Calculated properties

Calculations on Mn$_2$HF (space group P$\bar{4}$m2) with PBE yield a calculated band gap of 0.00 eV.

With PBEsol, we obtain for SrHfCu$_8$Ge$_2$ (space group Cmmm) ((010)-plane biaxial strain: -2.4%) a calculated band gap of 0.00 eV.

Calculations on beta-quartz SiO$_2$ with PBE yield a density of 2.371 g/cm³, a mean distance to the nearest neighbour of 1.623 Å, a lattice constant a of 5.107 Å, a lattice constant c of 5.588 Å and a shortest distance from Si to another atom of 1.623 Å. Experiment gives it a density of 2.53 g/cm³ (β-quartz) and a = 5, c = 5.46 Å (high-temperature quartz, high-temperature phase, above 573 C).

Calculations on InGa4AlP6 (space group R3) (+1% biaxial strain in the (0001) plane) with HSE06@PBE yield a calculated smallest direct gap of 1.921 eV.

Calculations on Cu$_4$InGe (space group P$\bar{6}$m2) with PBEsol (remark: doubtful: it includes the strain energy of another functional's geometry) yield a formation energy of 0.11 eV per atom.

With MACE-MPA-0 (machine-learned potential), we obtain for MoTiCr$_2$N$_4$ (space group P2/m) a volume of 9.1 Å³ per atom.

Calculations on zincblende GaP with GFN1-xTB (tight binding) yield a volume of 22.5 Å³ per atom. When it is measured, the volume is 20.24 Å³/atom (diffraction).

Calculations on Cr4S3Se3 (space group R3) (+1.6% uniaxial strain along [0001]) with r2SCAN yield a volume of 18.8 Å³ per atom.

Calculations on AgInCuSn (space group Pm) ((001)-plane biaxial strain: -2.4%) with PBEsol yield a lattice constant a of 5.310 Å, a lattice constant b of 4.095 Å, a lattice constant c of 6.972 Å, a density of 8.872 g/cm³, a mean distance to the nearest neighbour of 2.677 Å and a shortest distance from In to its first shell of neighbours of 2.717 Å.

With PBE, we obtain for B$_4$N$_3$P (space group Cm) (+3.6% shear deformation between [010] and [100]) a hole mass (harmonic mean over directions) of 0.359 m_e, an energy relative to the unstrained cell of 6.783 meV/atom and a shear stress of 8.091 GPa.

With r2SCAN+D3(BJ)-ATM, we obtain for Th$_5$Sb$_3$ (space group P6$_3$/mcm) a volume of 30.4 Å³ per atom.

Calculations on PdPBr (space group P2$_1$2$_1$2$_1$) ((100)-plane biaxial strain: -1%) with PBE yield a lattice constant a of 5.809 Å, a lattice constant b of 6.661 Å, a lattice constant c of 6.681 Å, a density of 5.582 g/cm³, a mean distance to the nearest neighbour of 2.329 Å and a shortest distance from Pd to its first shell of neighbours of 2.320 Å.